Simulation summary

A freestanding sheet of 2H-WTe<sub>2</sub> in P6<sub>3</sub>/mmc, No. 194 (thickness of 3 layers) was studied in rev-vdW-DF2, where its electron affinity χ equals 3.92 eV. In experiments on In2O3 (Ia-3), the electron affinity is 4.5 eV. The (010) surface of In2O3 in Pbcn (5.5 Å film) was studied in r²SCAN+D3(BJ)-ATM, where its electron affinity χ equals 5.41 eV. Within PBEsol+U, a (11-20)-oriented trigonal MgZnO<sub>2</sub> surface in P3m1, No. 156 (9.8-Å-thick slab) is found to have an electron affinity χ of 3.68 eV. When AlN (phase not stated) is measured, the electron affinity is 1.9 eV (clean surface, approximate). Within GGA-PBE, a (110)-oriented cubic AlN surface in F-43m, No. 216 (15.6-Å-thick slab) is found to have an electron affinity χ of 2.93 eV. When MgO (Fm-3m) is measured, the electron affinity is 1 eV. Within HSE03, a (110)-oriented cubic MgO surface in Fm-3m, No. 225 (22.5-Å-thick slab) is found to have an electron affinity χ of 2.36 eV. A neutral sulfur vacancy defect (site 1 of 3) in a sheet of W<sub>4</sub>SeS<sub>7</sub> (calculated in a cell of 36 atoms) was studied in HSE06@PBE (remark: doubtful), where its electron affinity χ equals 4.02 eV. When GaSe (phase not stated) is measured, the electron affinity is 3.35 eV. Within rev-vdW-DF2, a sheet of β-GaSe in P63/mmc (1 layer) is found to have an electron affinity χ of 4.09 eV. Within PBE0@PBE, the (11-20) surface of InAl2Sb3 in P3m1 (4.5 Å film) is found to have an electron affinity χ of 3.13 eV. Within HSE, a (11-20)-oriented trigonal BeZn<sub>2</sub>SSe<sub>2</sub> surface in P3m1, No. 156 (9.5-Å-thick slab) is found to have an electron affinity χ of 3.07 eV. Within r²SCAN+rVV10, a freestanding sheet of monoclinic BiSbTe<sub>3</sub> in C2/m, No. 12 (thickness of 2 layers) is found to have an electron affinity χ of 4.31 eV. Experiment gives BN (cubic, F-43m) an electron affinity of -0.3 eV. a (11-20)-oriented w-BN surface (8.9-Å-thick slab) was studied in GGA-PBE, where its electron affinity χ equals 2.81 eV. A (11-20) surface slab of InN (around 7 Å in thickness) was studied in r²SCAN, where its electron affinity χ equals 4.77 eV. Experimentally, GeS (Pnma) has an electron affinity of 4.11 eV (photoemission ionisation energy minus band gap). Within revPBE, a freestanding sheet of orthorhombic GeS in Pnma, No. 62 (thickness of 2 layers) is found to have an electron affinity χ of 3.32 eV. Within GGA-PBE, a (010)-oriented orthorhombic PbHfS<sub>3</sub> surface in Pnma, No. 62 (5.7-Å-thick slab) is found to have an electron affinity χ of 4.03 eV. Within HSE06@PBE, zinc at the mercury position (site 2 of 2) in a sheet of Hg<sub>6</sub>Si<sub>2</sub>O<sub>7</sub> (with 16.7% zinc) is found to have an electron affinity χ of 3.23 eV. a (11-20)-oriented ilmenite-type MgSiO<sub>3</sub> surface (9.4-Å-thick slab) was studied in HSEsol, where its electron affinity χ equals 2.39 eV. a (110)-oriented rock salt MgSe surface (7.8-Å-thick slab) was studied in HSE06@PBE, where its electron affinity χ equals 3.57 eV. When ZnO (P63mc) is measured, the electron affinity is 4.3 eV (quoted as conduction band energy). a (001)-oriented rock salt ZnO surface in Fm-3m, No. 225 (6.4-Å-thick slab) was studied in vdW-DF-cx, where its electron affinity χ equals 3.88 eV. In experiments on GeTe (R3m), the electron affinity is 4.2 eV (2e+20 carriers per cm³, from Al-Al2O3-GeTe junction, tunnelling). Within r²SCAN, a (11-20)-oriented alpha-GeTe surface in R3m, No. 160 (6.2-Å-thick slab) is found to have an electron affinity χ of 4.30 eV. Experimentally, SiO2 (amorphous) has an electron affinity of 0.9 eV (300 K, approximate). a (001)-oriented rutile-type SiO<sub>2</sub> surface (12.1-Å-thick slab) was studied in GGA-PBEsol, where its electron affinity χ equals 4.17 eV. Within PBEsol+D3, a freestanding sheet of orthorhombic In<sub>2</sub>PBr in Pmn2<sub>1</sub>, No. 31 (thickness of 2 layers) is found to have an electron affinity χ of 5.12 eV. a (0001)-oriented alpha-quartz GeO<sub>2</sub> surface in P3<sub>1</sub>21, No. 152 (7.5-Å-thick slab) was studied in HSE06@PBE, where its electron affinity χ equals 4.77 eV. a (11-20)-oriented rhombohedral In<sub>3</sub>Al<sub>2</sub>P<sub>5</sub> surface in R3m, No. 160 (8.2-Å-thick slab) was studied in AM05, where its electron affinity χ equals 3.87 eV. Within r²SCAN, a (010)-oriented orthorhombic MgCd<sub>2</sub>S<sub>3</sub> surface in Imm2, No. 44 (6.1-Å-thick slab) is found to have an electron affinity χ of 3.68 eV. Within r²SCAN, a (001)-oriented monoclinic AlTaO<sub>4</sub> surface in P2/c, No. 13 (9.8-Å-thick slab) is found to have an electron affinity χ of 3.60 eV. a (100)-oriented layered perovskite KLaTiO<sub>4</sub> surface (5.7-Å-thick slab) was studied in GGA-PBEsol, where its electron affinity χ equals 1.91 eV. Within PBE+D3(BJ), a freestanding sheet of rhombohedral In<sub>2</sub>TeSe in R3m, No. 160 (thickness of 2 layers) (remark: doubtful) is found to have an electron affinity χ of 4.27 eV. Within PBEsol+D3, a (10-10)-oriented wurtzite MgTe surface (15.8-Å-thick slab) is found to have an electron affinity χ of 3.44 eV. Within rev-vdW-DF2, a freestanding sheet of monoclinic InGa<sub>5</sub>Te<sub>6</sub> in Cm, No. 8 (1 ML) is found to have an electron affinity χ of 3.88 eV. Within HSE, a (001)-oriented γ-SnF<sub>2</sub> surface (6.2-Å-thick slab) (remark: doubtful: the step to a band edge, which was taken from another method's bands, may not hold here) is found to have an electron affinity χ of 2.52 eV. Within GGA-PBE, a (010) surface slab of InAlN<sub>2</sub> (approximately 12 Å thick, indexed in the unit cell of the ordered structure) is found to have an electron affinity χ of 4.13 eV. In the lab, the (110) surface of AlSb (F-43m) shows an electron affinity of 3.65 eV (single crystal, (110) face, photoelectric threshold minus gap). Within DFT-LDA, a (110)-oriented zinc blende AlSb surface (17.6-Å-thick slab) is found to have an electron affinity χ of 4.30 eV.